Experiment gives MnAu2 (I4/mmm) a saturation moment per atom of 1.16 μB (in a saturating field, field-induced ferromagnetic state, above 20 kOe). Experiment gives MnAu2 (tetragonal, I4/mmm) an ordered moment of 3.04 μB (for Mn, 290 K). r2SCAN+rVV10 gives MnAu2 (space group Cmcm) a maximum atomic magnetic moment μ_max of 4.22 μ_B, a net magnetization of 0.00 T, a magnitude of the spin polarization at the Fermi level of 0.00 % and an energy of the lowest non-ferromagnetic order relative to the ferromagnetic state of -73.4 meV per magnetic atom.

DFT (r2SCAN) gives BaCoGaN₂ (space group P1̄, #2) a maximum atomic magnetic moment μ_max of 1.69 μ_B, a net magnetization of 0.00 T, a magnitude of the spin polarization at the Fermi level of 0.00 % and an energy of the lowest non-ferromagnetic order relative to the ferromagnetic state of -100 meV per magnetic atom.

DFT (r2SCAN) predicts that CeScCdH7 (space group C2/m) (remark: the magnetic order is undecided) has a maximum atomic magnetic moment μ_max of 0.88 μ_B and a net magnetization of 0.00 T.

DFT (r2SCAN) predicts that Cu₂VW (space group F4̄3m, #216) (remark: the magnetic order is undecided) has a maximum atomic magnetic moment μ_max of 0.41 μ_B, a net magnetization of 0.00 T, a magnitude of the spin polarization at the Fermi level of 0.00 % and an energy of the lowest non-ferromagnetic order relative to the ferromagnetic state of -1 meV per magnetic atom.

r2SCAN+U+rVV10 gives CoF₄Sn (space group P2₁/c, #14) a maximum atomic magnetic moment μ_max of 2.63 μ_B, a net magnetization of 0.00 T and an energy of the lowest non-ferromagnetic order relative to the ferromagnetic state of -13 meV per magnetic atom.

r2SCAN+U+rVV10 gives Fe₆GaMnO₁₈Sc₄ (space group P2₁/c, #14) (remark: the magnetic order is undecided) a maximum atomic magnetic moment μ_max of 3.81 μ_B, a net magnetization of 0.00 T and an energy of the lowest non-ferromagnetic order relative to the ferromagnetic state of -193 meV per magnetic atom.

r2SCAN+U predicts that Al₂O₆V₃ (space group Fddd, #70) has a maximum atomic magnetic moment μ_max of 2.13 μ_B, a net magnetization of 0.00 T and an energy of the lowest non-ferromagnetic order relative to the ferromagnetic state of -304 meV per magnetic atom.

Experiment gives MnCuAs (tetragonal Cu2Sb type, P4/nmm) an ordered moment of 3.6 μB (film, for Mn, 300 K, neutron diffraction). DFT (r2SCAN) predicts that tetragonal copper manganese arsenide (space group P4/nmm, #129) has a maximum atomic magnetic moment μ_max of 3.97 μ_B, a net magnetization of 0.00 T, a magnitude of the spin polarization at the Fermi level of 0.00 % and an energy of the lowest non-ferromagnetic order relative to the ferromagnetic state of -155 meV per magnetic atom.

DFT (r2SCAN) predicts that ZrFe5Ge (space group P63/mmc) has a maximum atomic magnetic moment μ_max of 2.94 μ_B, a net magnetization of 1.50 T, a magnitude of the spin polarization at the Fermi level of 31 % and an energy of the lowest non-ferromagnetic order relative to the ferromagnetic state of 118 meV per magnetic atom.

r2SCAN+U gives AlFeIn₂O₆ (space group P6̄m2, #187) a maximum atomic magnetic moment μ_max of 3.81 μ_B, a net magnetization of 0.00 T and an energy of the lowest non-ferromagnetic order relative to the ferromagnetic state of -206 meV per magnetic atom.

r2SCAN+rVV10 gives GdNbSiN4 (space group Cc) a maximum atomic magnetic moment μ_max of 6.89 μ_B, a net magnetization of 0.00 T and an energy of the lowest non-ferromagnetic order relative to the ferromagnetic state of -1 meV per magnetic atom.

In experiments on MgV2O4 (tetragonally distorted spinel, I-4m2), the ordered moment is 0.47 μB (for V, neutron diffraction). r2SCAN+U predicts that MgV2O4 (space group I41/a) has a maximum atomic magnetic moment μ_max of 1.51 μ_B, a net magnetization of 0.00 T and an energy of the lowest non-ferromagnetic order relative to the ferromagnetic state of -24 meV per magnetic atom.

DFT (r2SCAN) predicts that Fe₆NiPt (space group Fm3̄m, #225) has a maximum atomic magnetic moment μ_max of 3.02 μ_B, a net magnetization of 2.17 T, a magnitude of the spin polarization at the Fermi level of 72 % and an energy of the lowest non-ferromagnetic order relative to the ferromagnetic state of 113 meV per magnetic atom.

DFT (r2SCAN) predicts that N₂ThTi₆ (space group C2/m, #12) (remark: the magnetic order is undecided) has a maximum atomic magnetic moment μ_max of 0.12 μ_B, a net magnetization of 0.04 T, a magnitude of the spin polarization at the Fermi level of 2 % and an energy of the lowest non-ferromagnetic order relative to the ferromagnetic state of 0.0 meV per magnetic atom.

r2SCAN+U gives orthorhombic CuO₂Sr a maximum atomic magnetic moment μ_max of 0.58 μ_B, a net magnetization of 0.00 T and an energy of the lowest non-ferromagnetic order relative to the ferromagnetic state of -158 meV per magnetic atom.

DFT (r2SCAN) gives Mn₃Nb₂Zn (space group P6₃/mmc, #194) a maximum atomic magnetic moment μ_max of 3.10 μ_B, a net magnetization of 0.00 T, a magnitude of the spin polarization at the Fermi level of 0.00 % and an energy of the lowest non-ferromagnetic order relative to the ferromagnetic state of -240 meV per magnetic atom.